First-principles data

With DFT (PBEsol), we obtain for Sc2InAlN4 (P2/m) a bulk modulus B<sub>0</sub> of 212 GPa.
Calculations on CdLi<sub>3</sub> (Fm-3m) (on the lattice of Li3Au) with PET-OMAD-S (machine-learned potential) yield a bulk modulus B<sub>0</sub> of 44 GPa.
Calculations on Sc<sub>3</sub>GaN<sub>4</sub> (P-43m) with DFT (PBE) yield a bulk modulus B<sub>0</sub> of 142 GPa.
Calculations on TiSiO4 (Cmmm) with DFT (PBE) yield a bulk modulus B<sub>0</sub> of 234 GPa.
Experiment gives AlCsSiO4 (ABW framework type zeolite, orthorhombic, Pna21) a bulk modulus of 42 GPa (298 K, third-order Birch-Murnaghan fit, synchrotron powder X-ray diffraction). With SevenNet-l3i5 (machine-learned potential), we obtain for AlCsSiO<sub>4</sub> (P6<sub>3</sub>) a bulk modulus B<sub>0</sub> of 67 GPa.
Experiment gives unstrained SnSe (Pnma) a bulk modulus of 31 GPa (isothermal). Calculations on SnSe (Fm-3m) (on the lattice of GeSe) with DFT (PBE) yield a bulk modulus B<sub>0</sub> of 108 GPa.
With DFT (PBEsol), we obtain for BiMg<sub>3</sub> (Pm-3m) a bulk modulus B<sub>0</sub> of 43 GPa.
Measurements on GaAs (F-43m) find a bulk modulus of 74.7 GPa. Calculations on GaAs (P6<sub>3</sub>/mmc) with CHGNet 0.3.0 (machine-learned potential) yield a bulk modulus B<sub>0</sub> of 41 GPa.
Calculations on SnPb<sub>4</sub>Se<sub>5</sub> (I4/mmm) with PET-OMAD-S (machine-learned potential) yield a bulk modulus B<sub>0</sub> of 48 GPa.
With PET-MAD-S 1.6 (machine-learned potential), we obtain for ZnCd<sub>2</sub>N<sub>2</sub> (I4/mmm) a bulk modulus B<sub>0</sub> of 115 GPa.
Calculations on Cs2PdBr3Cl (Amm2) with SevenNet-l3i5 (machine-learned potential) yield a bulk modulus B<sub>0</sub> of 9 GPa.
Calculations on InGa3As4 (P-43m) with DFT (PBE) yield a bulk modulus B<sub>0</sub> of 59 GPa.
With DFT (PBE), we obtain for B2 CoHf a bulk modulus B<sub>0</sub> of 148 GPa.
With PET-OMat-S (machine-learned potential), we obtain for BaMnGe2 (I4/mmm) a bulk modulus B<sub>0</sub> of 40 GPa.
In the lab, Te (trigonal chain structure, P3121) shows a bulk modulus of 19.4 GPa (high-pressure x-ray diffraction). With PBE+D3, we obtain for Te (Pm-3m) a bulk modulus B<sub>0</sub> of 56 GPa.
In experiments on HfO2 (P21/c), the bulk modulus is 195 GPa (X-ray diffraction under pressure). Calculations on monoclinic HfO<sub>2</sub> (P2<sub>1</sub>/c) with PET-OMat-S (machine-learned potential) yield a bulk modulus B<sub>0</sub> of 208 GPa.